DFT results

1. antiferrodistortive strontium titanate: rigid-ion Morse (force field) (remark: doubtful) mean atomic volume 12.1 Å3/atom; vs experimental value: volume 11.84 Å³/atom (diffraction)
2. MnFePtCo (#99), +1.2% isotropic strain within the (100) plane: GGA-PBEsol (remark: doubtful) mean atomic volume 12.6 Å3/atom
3. K2BiAsSnS6 (#143): DFT-LDA mean atomic volume 25.2 Å3/atom
4. ZrTiNb4N6 (C2), +1.6% biaxial strain in the (001) plane: r²SCAN mean atomic volume 11.0 Å3/atom
5. PbSiGe2 (#115): MACE-MPA-0 (machine-learned potential) mean atomic volume 26.2 Å3/atom
6. Fe3Ni2 (C2/m), +2.4% biaxial strain in the (100) plane: GGA-PBEsol mean atomic volume 11.1 Å3/atom
7. SnSi7 (#6): GGA-PBE mean atomic volume 22.1 Å3/atom
8. HZO (HfZrO4) (#119): GGA-PBEsol mean atomic volume 14.0 Å3/atom
9. Ga4As3P (Cm), -2% biaxial strain in the (001) plane: PET-MAD-S 1.6 (machine-learned potential) mean atomic volume 21.6 Å3/atom
10. rock salt lanthanum monosulfide (#225): r²SCAN mean atomic volume 25.5 Å3/atom; vs experimental value: volume 25.08 Å³/atom (diffraction)
11. ScGaO3 (#194): PET-OMat-S (machine-learned potential) mean atomic volume 11.4 Å3/atom
12. ZnSiO3 (C2/m), +1% uniaxial strain along [010]: rigid-ion Morse (force field) (remark: doubtful: it relaxed to a cell whose proportions differ from the given one's by over 8%) mean atomic volume 10.8 Å3/atom; vs experimental value: unstrained ZnSiO3 (C2/c): volume 11.05 Å³/atom (diffraction)
13. Li2Ag3 (#139), +1.6% isotropic strain within the (001) plane: MACE-MPA-0 (machine-learned potential) mean atomic volume 16.8 Å3/atom
14. SrCaZrTiO6 (#82): PET-MAD-S 1.6+D3(BJ) (machine-learned potential) mean atomic volume 12.4 Å3/atom
15. SnSiO4 (#7), +4.5% isotropic strain within the (001) plane: GGA-PBEsol mean atomic volume 18.4 Å3/atom
16. Co3PdMn2 (P3m1): MACE-MPA-0 (machine-learned potential) mean atomic volume 12.0 Å3/atom